Calculations on orthorhombic MgSiN2 in Pna21 (-1.2% uniaxial strain along [100]) with r2SCAN meta-GGA (remark: without LO-TO splitting) yield a highest zone-center phonon frequency of 970 cm⁻¹. As measured, unstrained MgSiN2 (wurtzite-derived orthorhombic, Pna21) has a highest zone-centre phonon of 1026 cm⁻¹ (powder, Raman).
With PET-OMat-S (machine-learned potential), we obtain for orthorhombic intermetallic Mn3Ga2Al in Cmmm a lowest optical phonon at the zone centre (negative if imaginary) of 148.0 cm⁻¹.
With HSE06+BSE, we obtain for orthorhombic Cu2ZnSiS4 (at a pressure of 5 GPa) a refractive index at 589 nm with excitons of 2.736.
Calculations on cubic barium tin telluride (Ba3SnTe4) in Pm-3m with MS-PBEl yield a hole mass (harmonic mean over directions) of 0.123 m_e.
With rVV10, we obtain for orthorhombic LiSbS2 in Pnma a computed band gap of 1.57 eV.
Calculations on tetragonal intermetallic TaTi2Ru3 in P4/mmm with HSE06 hybrid DFT (remark: without LO-TO splitting) yield a highest zone-center phonon frequency of 330 cm⁻¹.
With DFT (PBEsol), we obtain for InGa4P3As2 in I-4m2 a hole mass (harmonic mean over directions) of 0.142 m_e, a shear modulus (Hill average) of 43.03 GPa, a Young's modulus (Hill average) of 108.3 GPa, an elastic constant C11 of 140.6 GPa and an elastic constant C12 of 27.87 GPa.
With r2SCAN meta-GGA, we obtain for V3Au in Cmmm a density of states within about 0.2 eV of the Fermi level of 1.056 states/eV per atom, a mean Fermi velocity of 2.628 10⁵ m/s, a Drude plasma energy (mean over directions) of 4.626 eV and a resistivity times mean free path, ρλ (mean over directions) of 8.779 10⁻¹⁶ Ω m².
Calculations on WTiSi in Pmmn with HISS+SOC yield a density of states within about 0.2 eV of the Fermi level of 0.312 states/eV per atom.
With r2SCAN meta-GGA, we obtain for rhombohedral MgZn4SSe4 in R3m (remark: without LO-TO splitting) a highest zone-center phonon frequency of 339 cm⁻¹.
With r2SCAN meta-GGA, we obtain for monoclinic Y6C3Se2S in C2/m (+1.5% (001) biaxial strain, out-of-plane dimension fixed) an energy relative to the unstrained cell of 7.047 meV/atom and a mean in-plane stress, positive in tension of 3.690 GPa.
Calculations on orthorhombic hafnium vanadium nitride (HfV3N4) in Pmm2 with DFT (PBEsol) yield an elastic Debye temperature of 725.1 K.
Calculations on wurtzite ZnO with DFT-LDA yield a volume of 11.4 Å³ per atom. Experiment gives ZnO (P63mc) a volume of 11.80 Å³/atom (diffraction).
Calculations on trigonal PbRuTeO6 in P312 (-1% (0001) biaxial strain) with DFT (PBEsol) yield a volume of 14.0 Å³ per atom.
Calculations on tetragonal intermetallic Ni2CuAl in I-4m2 with r²SCAN+rVV10 yield a volume of 11.2 Å³ per atom.
With PBE0, we obtain for orthorhombic cesium copper cadmium sulfide (CsCuCdS2) in Cmme a computed smallest direct gap of 4.176 eV.
With r2SCAN meta-GGA, we obtain for Na2InNbO4 in I-42m a formation energy of -2.09 eV per atom.
Calculations on trigonal YPO2S in P3m1 with r²SCAN+rVV10 yield a volume of 15.7 Å³ per atom.
Calculations on monoclinic SrH2PbO2Br2 in Cm with LAK yield a mean electron effective mass of 0.64 electron masses.
With r2SCAN meta-GGA, we obtain for rhombohedral BSiPN4 in R3 a hole mass (harmonic mean over directions) of 1.162 m_e.
Calculations on RaTiO3 in Pm-3m with DFT (PBEsol) yield a bulk modulus of 174 GPa.
Calculations on ZrTe2 in R-3m (-1.2% uniaxial strain along [11-20]) with HSEsol+SOC yield a computed band gap of 0.00 eV.
Calculations on tetragonal intermetallic HfCuGa5 in P4/mmm with r2SCAN meta-GGA yield a resistivity at 300 K of 26.6 μΩ cm.
With M06-SX, we obtain for K2Li4BiSb in Pmm2 (-0.75% uniaxial strain along [001]) a computed smallest direct gap of 1.047 eV.